Calculated properties

* tetragonal Er₂AsO₂ (I4/mmm): r²SCAN magnetic moment per atom 1.19 Bohr magnetons per atom
* ilmenite TiNiO₃, -1% uniaxial strain parallel to [0001]: r2SCAN+rVV10 (remark: not the ground state) magnetic moment per atom 0.40 Bohr magnetons per atom [observed: unstrained TiNiO3 (R-3): saturation moment per atom 0.446 μB (in a saturating field, 1.5 K, pulsed-field magnetisation)]
* RuAgO4 (I-4): OFR2 magnetic moment per atom 0.14 Bohr magnetons per atom
* tetragonal SnRh₂V (I4/mmm): PBEsol magnetic moment per atom 0.29 Bohr magnetons per atom
* cubic Ni₇Ge (Fm3̄m): MS1 magnetic moment per atom 0.48 Bohr magnetons per atom
* tetragonal CoZn₂MnSe₄ (P4̄2m), +0.75% uniaxial strain parallel to [001]: AM05 magnetic moment per atom 0.94 Bohr magnetons per atom
* Fe7Al2 (P-3m1), at 3 GPa: r2SCAN+rVV10 magnetic moment per atom 1.88 Bohr magnetons per atom
* rhombohedral Ge₂MnSe₄ (R3̄m): r²SCAN magnetic moment per atom 0.51 Bohr magnetons per atom
* cubic MnSi₄ (Im3̄m): LDA magnetic moment per atom 0.23 Bohr magnetons per atom
* L12-ordered Pt₃Co, (001) biaxial strain, ε = -3%: HSE06 magnetic moment per atom 0.85 Bohr magnetons per atom [observed: unstrained Co0.25Pt0.75 (Pm-3m): saturation moment per atom 0.7 μB]
* monoclinic VCsSe₂ (C2/c): vdW-DF-cx magnetic moment per atom 0.14 Bohr magnetons per atom
* B2 MnNi, +1.6% uniaxial deformation along [110], cell otherwise fixed: PBEsol magnetic moment per atom 2.16 Bohr magnetons per atom
* orthorhombic CoRhLaCa (Amm2): WC magnetic moment per atom 0.17 Bohr magnetons per atom
* rhombohedral VBaO₂ (R3̄m): HSEsol (remark: not the ground state) magnetic moment per atom 0.75 Bohr magnetons per atom
* NbMnRuIr (F-43m), +1% biaxial strain in the (111) plane: HSE12s magnetic moment per atom 1.24 Bohr magnetons per atom
* spinel V₂MgO₄, +0.8% uniaxial strain parallel to [001]: LDA (remark: not the ground state) magnetic moment per atom 0.55 Bohr magnetons per atom
* rhombohedral CoTlF₆ (R3̄): rMS-RPBEl magnetic moment per atom 0.50 Bohr magnetons per atom
* tetragonal Sn₄CoFe (I422): WC magnetic moment per atom 0.16 Bohr magnetons per atom
* L10 IrMn (P4/mmm), +2.25% uniaxial strain along [001]: LDA magnetic moment per atom 0.00 Bohr magnetons per atom
* LaFeF6 (Fm-3m): r²SCAN magnetic moment per atom 0.62 Bohr magnetons per atom
* MnFe3Ag2Al6 (I4mm): r²SCAN (remark: doubtful) magnetic moment per atom 0.45 Bohr magnetons per atom
* orthorhombic Co₂LaAs₂ (Fmmm): WC magnetic moment per atom 0.35 Bohr magnetons per atom [observed: Co2LaAs2 (I4/mmm): net moment 0.176 μB/atom (with 1.98 Co atoms per formula unit, at 10 K, from the magnetisation in a field, on a polycrystal)]
* tetragonal MnCu₂SiSe₄ (I4̄2m), (001) biaxial strain, ε = +0.8%: PBEsol magnetic moment per atom 0.62 Bohr magnetons per atom
* rhombohedral WTi₆O₁₂ (R3̄): HSE06 magnetic moment per atom 0.32 Bohr magnetons per atom